Computed values

| Crystal | Space group | Case | Theory | Remark | Mean atomic volume [A^3/atom] | experiment |
|---|---|---|---|---|---|---|
| Cd4ZnS3Se2 | R3m | +2.4% biaxial strain in the (0001) plane | MACE-MPA-0 (machine-learned potential) | - | 27.4 | - |
| Li2SbNbO6 | R-3 | - | WC | - | 10.8 | - |
| TaLi2SbO6 | R3 | - | DFT-PBE | - | 10.9 | - |
| CdZnSeTe | R3m | - | DFT-PBEsol | - | 28.1 | - |
| MoAl | Cmmm | - | DFT-PBEsol | - | 15.0 | - |
| NbMo2ReS8 | P-6m2 | - | PBE+D3(BJ) | - | 17.5 | - |
| TaPO5 | C2/c | -1.2% equibiaxial strain in (100) | CHGNet 0.3.0 (machine-learned potential) | - | 13.3 | unstrained TaPO5 (P21/c): volume 14.08 Å³/atom (diffraction) |
| rock-salt TaC | Fm-3m | - | DFT-PBE | - | 11.1 | volume 11.04 Å³/atom (diffraction) |
| SnGeSiN4 | Cm | - | optB88-vdW | - | 10.9 | - |
| Ti2Ni2CoAs4 | Cmce | - | DFT-PBE | - | 14.5 | - |
| theta-Ga2Cu | - | - | DFT (LDA) | - | 14.6 | volume 15.59 Å³/atom (diffraction) |
| 24R-ZnS | - | +3% equibiaxial strain in (11-20) | Stillinger-Weber (force field) | - | 20.4 | unstrained ZnS (16-layer polytype, P63mc): volume 19.78 Å³/atom (diffraction) |
| CoMnO3 | R-3 | - | DFT-PBE | - | 9.6 | - |
| CoTiSr2O6 | P4/mmm | - | CHGNet 0.3.0 (machine-learned potential) | - | 11.8 | - |
| Cu2SbBr | R-3m | - | PET-OMat-S (machine-learned potential) | - | 19.9 | - |
| Sn3Au | Pm-3m | - | rSCAN | - | 24.5 | - |
| ZnLi2 | R3m | - | DFT-PBE | doubtful | 16.5 | - |
| matlockite-type SrFCl | P4/nmm | - | DFT (LDA) | - | 18.4 | volume 19.74 Å³/atom (diffraction) |
| CdZn4MgTe6 | C2 | - | MACE-MPA-0 (machine-learned potential) | - | 31.7 | - |
| Co2ZrSi6 | P-3m1 | -2% biaxial strain in the (11-20) plane | DFT-PBEsol | - | 14.1 | - |
| Ni6FeMn | P4/mmm | -1% equibiaxial strain in (001) | PET-OMat-S (machine-learned potential) | - | 11.0 | - |
| hexagonal diamond Sn | P63/mmc | - | GFN1-xTB (tight binding) | - | 34.5 | Sn (I41/amd): volume 27.05 Å³/atom (diffraction) |
| In2NAs | P3m1 | - | PET-MAD-S 1.6 (machine-learned potential) | - | 21.4 | - |
| NbTaN2 | P3m1 | - | PET-OMat-S (machine-learned potential) | - | 13.4 | - |
| Al3Ni2Ge | Fd-3m | - | DFT-PBE | - | 13.9 | - |
| LaB6 | Pm-3m | - | MACE-MPA-0 (machine-learned potential) | - | 10.4 | volume 10.26 Å³/atom (diffraction) |
| wurtzite ZnO | P63mc | - | DFT-PBE | - | 12.4 | volume 11.90 Å³/atom (298 K, diffraction) |
| AlGaO3 | R3c | under an applied pressure of 2.5 GPa | rev-vdW-DF2 | - | 9.2 | - |
| Cd2K4CS2 | P4/mmm | - | PET-MAD-S 1.6 (machine-learned potential) | - | 26.9 | - |
| ZnTiIr2 | Fm-3m | -1.6% biaxial strain in the (111) plane | DFT-PBE | - | 14.1 | - |
| Zn2PH | P-6m2 | at 2 GPa | PET-MAD-S 1.6 (machine-learned potential) | - | 15.6 | - |
| Ga3AlSb4 | Cm | - | DFT (LDA) | - | 28.0 | - |